Simulation summary

open-framework Si (Si24) (Cmcm) (-3% biaxial strain in the (100) plane) was studied in PBEsol, where its calculated minimum direct band gap equals 0.343 eV. In experiments on unstrained Si (Cmcm), the smallest direct gap is 1.39 eV (powder, optical absorption edge).